Computed values

1. IScTe(001) surface (Pmmn): r2SCAN+rVV10 ionization potential 5.49 eV
2. AsCaIr (P2$_{1}$3): r2SCAN resistivity at 300 K of a square wire 8 nm wide in r2SCAN 71.2 μΩ cm
3. Fe$_{17}$O$_{32}$Rb$_{13}$ (I$\bar{4}$): HSE06 volume 16.9 Å³/atom
4. Br$_{3}$Cl$_{3}$FeW(010) surface (Pmma): r2SCAN+U+rVV10 (remark: perhaps lowered by a distortion) surface energy 0.11 J/m2
5. BaIn$_{2}$Se$_{5}$Sr (P2$_{1}$/c): r2SCAN formation energy -1.48 eV/atom
6. GeV2Se5 (P-1): r2SCAN+rVV10 (remark: the magnetic order is undecided) magnetic moment 0.22 μB/atom
7. Mn$_{6}$O$_{9}$W$_{2}$ (P$\bar{3}$1m): r2SCAN+U volume 11.5 Å³/atom
8. GaLaO$_{6}$ReSr (R3): HSE06 theoretical band gap 2.54 eV
9. AuCs (P$\bar{4}$3n): HSE06 theoretical band gap 1.62 eV [observed: AuCs (Pm-3m): optical gap = 2.6 eV (optical absorption)]
10. Ba$_{2}$CrMn$_{2}$O$_{2}$P$_{2}$ (I4/mmm): r2SCAN bulk modulus 73 GPa
11. grattarolaite (Fe$_{3}$O$_{7}$P): r2SCAN+U magnetic moment 0.00 μB/atom
12. Sc16NiGa6Al9 (Fm-3m): r2SCAN density 3.98 g/cm³, energy above competing phases 81 meV/atom, cohesive energy 4.22 eV/atom, states at Fermi level 0.38 per eV per atom
13. Li$_{3}$Mo$_{2}$NaO$_{12}$Tc$_{2}$ (Pn$\bar{3}$): r2SCAN density 5.03 g/cm³, energy above competing phases 72 meV/atom, cohesive energy 5.22 eV/atom
14. Cr$_{3}$NZn$_{2}$ (P4$_{1}$32): PBEsol volume 10.8 Å³/atom
15. ScAlNb2Te6 (P3m1): r2SCAN+rVV10 density 6.04 g/cm³, energy above competing phases 60 meV/atom, cohesive energy 4.38 eV/atom, states at Fermi level 0.11 per eV per atom
16. Se$_{5}$Sr$_{2}$Y$_{2}$ (C2/m), non-spin-polarized: r2SCAN density 4.50 g/cm³, cohesive energy 4.99 eV/atom
17. agricolaite (C$_{3}$K$_{4}$O$_{11}$U): HSE06 magnetic moment 0.00 μB/atom
18. MnTiGeO6 (Pmn21): r2SCAN+U shear modulus 133 GPa, Young's modulus 337 GPa
19. PdAgGa2 (P-3m1): r2SCAN magnetic moment 0.00 μB/atom
20. Bi$_{3}$SbTe$_{6}$ (P2$_{1}$/m): r2SCAN+rVV10 volume 35.6 Å³/atom
21. ZrTiO4 (P2/c): HSE06 theoretical least direct gap 5.09 eV [observed: ZrTiO4 (alloy, Pbcn): band gap = 3.65 eV (diffuse reflectance at room temperature)]
22. Ni2AlZr2N5 (P-1): r2SCAN largest atomic moment 1.42 μB, magnetisation 0.00 T
23. AuGeV$_{2}$ (P4): r2SCAN (remark: the magnetic order is undecided) largest atomic moment 2.43 μB, magnetisation 0.07 T, size of the spin polarisation at Fermi level 1 %
24. ordered Hg$_{0.2}$Cd$_{0.8}$S (I$\bar{4}$), light: lamp, lifetime: 1, gap: HSE06, bands: semilocal: a photovoltaic cell's simulation (drift-diffusion, with HSE06's gap and AMSET on r2SCAN's bands) cell efficiency under the lamp 30.0 %, open-circuit voltage under the lamp 0.87 V, short-circuit current per watt under the lamp 438 mA/W, fill factor under the lamp 79 %